Simulation summary

mBEEF gives HfMnCoRh (space group F-43m) a net magnetic moment of 1.3 μB per atom. DFT-LDA gives NiZrO3 (space group R-3) ((10-10) in-plane biaxial strain of +1%) a net magnetic moment of 0.4 μB per atom. r2SCAN meta-GGA predicts that ilmenite-type NiTiO3 (ε = -1.5% along [0001], all other strain components zero) (remark: not the ground state) has a net magnetic moment of 0.4 μB per atom. Experiment gives unstrained NiTiO3 (R-3) a saturation moment per atom of 0.446 μB (in a saturating field, 1.5 K, pulsed-field magnetisation). HSEsol predicts that VSn3Se8 (space group P2/m) has a net magnetic moment of 0.1 μB per atom. HISS gives Sr2K2NiO2Te2 (space group I4/mmm) (remark: not the ground state) a net magnetic moment of 0.2 μB per atom. DFT (PBEsol) predicts that Co2FeZn (space group P4/mmm) has a net magnetic moment of 1.3 μB per atom. optB88-vdW predicts that Co4Pt (space group I4/m) has a net magnetic moment of 1.4 μB per atom. DFT (PBEsol) gives Na2MoF5 (space group P4/mmm) (remark: not the ground state) a net magnetic moment of 0.4 μB per atom. r²SCAN-L predicts that BaCrO3 (space group Pm-3m) (constrained to the BaMoO3 lattice) has a net magnetic moment of 0.4 μB per atom. r²SCAN+SOC predicts that RbCrF6 (space group R-3) has a net magnetic moment of 0.1 μB per atom. r2SCAN meta-GGA predicts that Cs2NaMoF6 (space group Fm-3m) has a net magnetic moment of 0.3 μB per atom. DFT-LDA predicts that Mg3Mn3Se4Te2 (space group P3m1) ((0001) in-plane biaxial strain of +3%) (remark: not the ground state) has a net magnetic moment of 1.2 μB per atom. DFT (PBEsol) gives FeCo2PdN (space group P4/mmm) a net magnetic moment of 1.2 μB per atom. optB88-vdW+U gives ScMn2Si2 (space group I4/mmm) a net magnetic moment of 0.7 μB per atom. r²SCAN+D3(BJ) gives VSeBr (space group P21/m) (pressure: 2 GPa) a net magnetic moment of 0.7 μB per atom. PBEsol+U gives Eu2FeH6 (space group Fm-3m) ((001) in-plane biaxial strain of +1%) a net magnetic moment of 1.6 μB per atom. WC predicts that tetragonal MnN ((001) in-plane biaxial strain of +2.4%) has a net magnetic moment of 0.0 μB per atom. DFT (PBEsol) gives FePtCu2 (space group P4mm) a net magnetic moment of 0.7 μB per atom. HSE06 hybrid DFT predicts that Mn5Al (space group P4/mmm) (remark: doubtful) has a net magnetic moment of 1.7 μB per atom. r²SCAN+rVV10 gives MnRhPtAl (space group F-43m) (constrained to the MnCoPtAl lattice) a net magnetic moment of 1.2 μB per atom. HSE06 hybrid DFT predicts that GdTeCl (space group P4/nmm) has a net magnetic moment of 2.3 μB per atom. HSE06 hybrid DFT gives beta-ErH2 (space group Fm-3m) (+2% biaxial strain in the (110) plane) a net magnetic moment of 1.0 μB per atom. MS1 gives Pt2CoIn (space group P4/mmm) a net magnetic moment of 0.5 μB per atom. r2SCAN meta-GGA gives NaFeO6Br (space group P312) (constrained to the NaFeO6I lattice) a net magnetic moment of 0.2 μB per atom. DFT-LDA gives 1T-VSe2 (uniaxial strain ε = +2% along [0001]) a net magnetic moment of 0.0 μB per atom. r2SCAN meta-GGA gives La2Mn2O3Se2 (space group I4/mmm) a net magnetic moment of 0.0 μB per atom. r2SCAN meta-GGA predicts that cubic spinel MgV2O4 (uniaxial strain ε = -1.6% along [001]) (remark: not the ground state) has a net magnetic moment of 0.6 μB per atom. rev-vdW-DF2 gives Sc2TiCu3 (space group Cmmm) a net magnetic moment of 0.2 μB per atom. r2SCAN meta-GGA predicts that Ti2MnFeRu4 (space group I4/mmm) has a net magnetic moment of 0.9 μB per atom. DFT (PBEsol) predicts that A15 Fe (space group Pm-3n) ((001) in-plane biaxial strain of +1.2%) has a net magnetic moment of 2.1 μB per atom. In the lab, unstrained Fe (bcc ferrite (α)) shows a saturation moment per atom of 2.22 μB. HSE06 hybrid DFT gives Pt2NiGa (space group P4/mmm) (+2.25% [001]/[100] shear strain) (remark: doubtful: the cells may be in different spin or electronic states, so their differences needn't come from the stated change) a net magnetic moment of 0.3 μB per atom. DFT (PBEsol) predicts that Pt3Ni2Au (space group P4/mmm) (pressure: 5 GPa) has a net magnetic moment of 0.4 μB per atom.